Crystal	Space group	Case	Method	Result	observed
monoclinic LiFeGe2O6	#15	-	r2SCAN+U	volume per atom 10.9 Å³ per atom	LiFeGe2O6 (P21/c): volume 11.13 Å³/atom (diffraction)
orthorhombic CsBeSbSe3	#36	-	r2SCAN+rVV10	density ρ 4.84 g/cm³; E_compound − E_competing phases 54 meV/atom; cohesive energy per atom 3.42 eV/atom	-
Bi16O25	I-42m	-	HSE	calculated band gap Eg 0.55 eV	-
Sc2Co3Si5	C2/c	(001) surface	r²SCAN	γ_surf 1.57 J/m²	-
VCo4Be3	P4/mmm	-	r²SCAN	bulk modulus K 229 GPa	-
orthorhombic Sr6Sb3O	#36	-	r2SCAN+rVV10	density ρ 4.01 g/cm³; E_compound − E_competing phases 148 meV/atom; cohesive energy per atom 3.76 eV/atom; density of states at the Fermi energy 0.29 per eV per atom	-
tetragonal Ca4ZnO5	#79	-	PBEsol, with HSE06's band energies	relative contribution of acoustic phonons to the resistivity for conduction electrons, to the nearest 5 per cent 5 %; electron momentum scattering time 18 fs; electron mobility along the highest-mobility axis (full matrix elements) 76 cm²/Vs; n-type Seebeck coefficient magnitude predicted by that model for 10¹⁸ carriers/cm³ 330 μV K⁻¹; HSE06 electron DOS effective mass 0.42 m_0; in-plane (basal) mobility of electrons in a uniaxial crystal 70 cm²/Vs	-
tetragonal CaHgCd2Se4	#121	-	HSE	calculated direct gap Eg^dir 1.84 eV	-